LDA gives Y3C2Br [P-3m1] (+1.5% biaxial strain in the (0001) plane) a lowest ω_opt(Γ) (< 0 if imaginary) of -128.3 1/cm.
r2SCAN+D3(BJ)-ATM predicts that monoclinic LaVTe4 [P2/m, #10] has a DOS within ~0.2 eV of E_F of 0.657 states/eV per atom, an electron spin polarization in an energy window around E_F of 59.67 % and a highest spin magnetic moment among all atomic sites of 1.770 Bohr magnetons.
PW91 predicts that VTaC2 [P4/mmm] has a bulk modulus B_0 of 313 GPa.
PBE gives orthorhombic niobia (Nb2O5) [Pmmn, #59] (remark: doubtful: it includes the strain energy of another functional's geometry) an E − E(Cmmm) of -25.98 meV/atom.
MACE-MPA-0 (machine-learned potential) predicts that zinc-blende AlAs [F-43m] (+1.5% uniaxial strain along [111], other dimensions held) (remark: without LO-TO splitting) has a highest optical phonon frequency at Γ of 325 1/cm. Experiment gives unstrained AlAs (zinc blende, F-43m) a highest zone-centre phonon of 363 cm⁻¹ (Raman).
PBE predicts that orthorhombic HfV2O6 [C222, #21] (↑↓↑↓ spin stacking of (110) planes) has a cell volume per atom of 20.6 Å³ per atom.
PBE gives rhombohedral Mg4SSe3 [R3m, #160] a cell volume per atom of 25.9 Å³ per atom.
PBEsol predicts that tetragonal NbNi4 [I4/m, #87] has a lowest ω_opt(Γ) (< 0 if imaginary) of 184.3 1/cm.
PET-MAD-S 1.6 (machine-learned potential) predicts that a sheet of TaPtS4 (+1.5% biaxial strain in its plane) (remark: without LO-TO splitting) has a highest optical phonon frequency at Γ of 330 1/cm.
PBE gives SiC [P3m1] (+3% biaxial strain in the (10-10) plane, other dimensions held) an electron effective mass m* of 0.36 m_0. In experiments on unstrained SiC (α, P63mc), the electron mass is 0.6 m_e (averaged effective mass).
SevenNet-l3i5 (machine-learned potential) predicts that rhombohedral MoNbCN [R3m, #160] has a cell volume per atom of 10.9 Å³ per atom.
LDA predicts that ZrAl3-type Pd3In [I4/mmm] (remark: doubtful) has a DOS within ~0.2 eV of E_F of 0.367 states/eV per atom.